Simulation summary

According to DFT-PBEsol, tetragonal B2AlSb3 (space group I-4m2, No. 119) (remark: without LO-TO splitting) has a highest Γ-point phonon frequency of 562 1/cm.

According to DFT-PBEsol, hexagonal VTaCO (space group P-6m2, No. 187) (remark: without LO-TO splitting) has a highest Γ-point phonon frequency of 692 1/cm.

At the DFT-PBEsol level, tetragonal CaIrSi3 (space group I4mm, No. 107) (remark: without LO-TO splitting) shows a highest Γ-point phonon frequency of 391 1/cm.

According to PET-OMAD-S (machine-learned potential), rhombohedral HfTiC (space group R3m, No. 160) (remark: without LO-TO splitting) has a highest Γ-point phonon frequency of 616 1/cm.

Experiment gives unstrained SiO2 (P3221) a highest zone-centre phonon of 1157 cm⁻¹ (1.5 K, infrared reflectivity fit). At the DFT-PBEsol level, alpha-quartz SiO2 (space group P3121) (+2.4% uniaxial strain along [0001]) (remark: without LO-TO splitting) shows a highest Γ-point phonon frequency of 1148 1/cm.

At the DFT-PBE level, B3N2P (space group I-4m2) (remark: without LO-TO splitting) shows a highest Γ-point phonon frequency of 1022 1/cm.

According to PET-MAD-S 1.6 (machine-learned potential), tetragonal Sb2GaP2As (space group I-4m2, No. 119) (remark: without LO-TO splitting) has a highest Γ-point phonon frequency of 323 1/cm.

At the DFT-r2SCAN level, trigonal TaTiC (space group P3m1, No. 156) (remark: without LO-TO splitting) shows a highest Γ-point phonon frequency of 628 1/cm.

At the DFT-PBEsol level, In4P3As (space group P-43m) (remark: without LO-TO splitting) shows a highest Γ-point phonon frequency of 310 1/cm.

According to DFT-PBEsol, tetragonal Li2CaPbO4 (space group I-42m, No. 121) (remark: without LO-TO splitting) has a highest Γ-point phonon frequency of 536 1/cm.

According to DFT-PBEsol, rhombohedral Ni3Pb2O2 (space group R-3m, No. 166) (remark: without LO-TO splitting) has a highest Γ-point phonon frequency of 519 1/cm.

According to PBE+D3(BJ), rhombohedral zinc bromide (ZnBr2) (space group R-3m, No. 166) (remark: without LO-TO splitting) has a highest Γ-point phonon frequency of 194 1/cm.

When AgInO2 (3-layer polytype, R-3m) at ambient pressure is measured, the highest zone-centre phonon is 614 cm⁻¹ (powder, Raman). According to DFT-PBEsol, 3R-silver indium oxide (pressurized to 5 GPa) (remark: without LO-TO splitting) has a highest Γ-point phonon frequency of 632 1/cm.

At the DFT-r2SCAN level, hexagonal HfZrN2 (space group P-6m2, No. 187) (remark: without LO-TO splitting) shows a highest Γ-point phonon frequency of 636 1/cm.

At the DFT-PBEsol level, hexagonal TiWN2 (space group P-6m2, No. 187) (remark: without LO-TO splitting) shows a highest Γ-point phonon frequency of 627 1/cm.

According to DFT-r2SCAN, rock salt tantalum carbide (space group Fm-3m, No. 225) (ε_biax = +1% in the (001) plane, all other strains zero) (remark: without LO-TO splitting) has a highest Γ-point phonon frequency of 541 1/cm.